Simulation summary

| compound | symmetry | case | functional | remark | theoretical minimum direct band gap [eV] | measured |
|---|---|---|---|---|---|---|
| In₄AlPAs₄ | R3m, #160 | (112̄0) surface plane, 4.3 Å film | DFT (r2SCAN) | - | 2.057 | - |
| aluminum fluoride oxide | Pmmn, #59 | nanosheet, 1 layer | PBE+D3(BJ) | - | 5.724 | - |
| Ga₂AlAs₃ | Imm2, #44 | (0 1 0) surface plane, 6.1 Å film | PW91 | - | 0.797 | - |
| CuPt-ordered InAlP₂ | - | (112̄0) surface plane, 6.0 Å film | DFT (PBE) | - | 0.601 | In0.5Al0.5P (zincblende random alloy, F-43m): smallest direct gap 2.6 eV (film, low-temperature optical absorption) |
| magnesium metastannate | - | film with its surfaces parallel to the (0001) planes, about 10 Å thick | HSEsol | - | 4.590 | - |
| Hg₂P₃Cl | C2/c, #15 | - | HSE06@PBE | - | 2.277 | - |
| wurtzite CdTe | P63mc | - | DFT (LDA) | - | 0.476 | CdTe (P63mc): band gap 1.47 eV (film, UV-Vis absorption) |
| chalcopyrite copper indium selenide | I4̄2d, #122 | (1 1 0) surface plane, 4.1 Å film | HSEsol | - | 2.124 | CuInSe2 (chalcopyrite, I-42d): band gap 1.05 eV (p-type) |
| Bi2O2Se | I4/mmm | - | DFT (PBE) | - | 1.249 | - |
| β-TaNO | P21/c | (001) surface, 5.1 Å film | HSE06@PBE | - | 3.107 | bulk TaNO (P21/c): smallest direct gap 2.67 eV (powder, optical) |
| CdI2-type stannic selenide | - | nanosheet, 4 layers | DFT (r2SCAN) | - | 1.163 | bulk SnSe2 (CdI2 type, P-3m1): smallest direct gap 1.97 eV (single crystal, 77 K, allowed direct transitions, optical absorption edge) |
| plumbous oxide | Pmn2₁, #31 | - | LDA (VWN) | - | 1.741 | PbO (P4/nmm): smallest direct gap 2.84 eV (300 K, optical absorption) |
| chalcopyrite copper aluminium disulphide | I4̄2d, #122 | (1 1 0) surface plane, 9.4 Å film | DFT (LDA) | - | 1.731 | bulk CuAlS2 (chalcopyrite, I-42d): band gap 3.5 eV |
| BaHfTe3 | Pnma | (100) surface, 12.0 Å film | PBE0@PBE | - | 2.023 | - |
| 3C-gallium monophosphide | - | (1 1 0) surface plane, 15.4 Å film | RPBE | - | 1.887 | bulk GaP (F-43m): smallest direct gap 2.88 eV (0 K, optical absorption) |
| tungsten(VI) dioxydibromide | Pmma, #51 | nanosheet, 1 layer | DFT (PBE) | - | 0.836 | - |
| scheelite-type silver(I) perrhenate | - | (0 0 1) surface plane, 8.7 Å film | PBE0@PBE | - | 4.600 | - |
| Bi₄S₃Se₃ | C2/m, #12 | nanosheet, 2 layers | HSE06@PBE | - | 0.972 | - |
| galena (PbS) | Fm-3m | (001) surface, 9.0 Å film | DFT (PBE) | - | 1.002 | bulk PbS (rocksalt, Fm-3m): smallest direct gap 0.41 eV (300 K, direct) |
| Ta2O5 | Cmmm | - | DFT (PBEsol) | - | 2.789 | Ta2O5 (Amm2): band gap 4.0 eV (powder, diffuse reflectance) |
| Bi2S3 | R-3m | - | HSE06@PBE | - | 1.050 | Bi2S3 (Pnma): smallest direct gap 1.7 eV (electrodeposited film) |
| rock-salt barium monoselenide | Fm3̄m, #225 | (0 0 1) surface plane, 9.8 Å film | LDA (VWN) | - | 1.831 | bulk BaSe (NaCl type, Fm-3m): smallest direct gap 3.66 eV (single crystal, 2 K, direct gap at X point) |
| CdMgTe2 | P3m1 | (11-20) surface, 9.3 Å film | DFT (r2SCAN) | - | 2.453 | - |
| Hg₂ZnTe₃ | Imm2, #44 | (0 1 0) surface plane, 20.6 Å film | HSEsol | - | 0.853 | - |
| NaCl-type calcium monosulfide | - | (0 0 1) surface plane, 8.5 Å film | DFT (PBEsol) | - | 2.359 | bulk CaS (Fm-3m): smallest direct gap 5.34 eV |
| CaCd₂As₂ | P3̄m1, #164 | (112̄0) surface plane, 4.5 Å film | PBE+D3 | - | 1.084 | - |
| YSc₂N₃ | Immm, #71 | (0 1 0) surface plane, 9.4 Å film | DFT (PBE) | - | 0.165 | - |
| ScAlN₂ | P4/mmm, #123 | (1 1 0) surface plane, 4.3 Å film | DFT (PBEsol) | - | 1.062 | - |
| InGaSb₂ | P3m1, #156 | (112̄0) surface plane, 11.1 Å film | DFT (PBE) | - | 0.880 | bulk Ga0.5In0.5Sb (alloy, F-43m): band gap 0.34 eV |
| 2H-carborundum | P6₃mc, #186 | (101̄0) surface plane, 8.0 Å film, hydrogen-capped | HSE06@PBE | - | 4.220 | bulk SiC (3C, F-43m): smallest direct gap 6.0 eV (298 K) |
| InGaAsBi | R3m | (11-20) surface, 6.6 Å film | DFT (PBEsol) | doubtful: the gap is so narrow that the bands may be crossed or inverted | 0.273 | - |
| orthorhombic BaCl2 | Pnma | (001) surface, 18.7 Å film | rev-vdW-DF2 | - | 4.866 | - |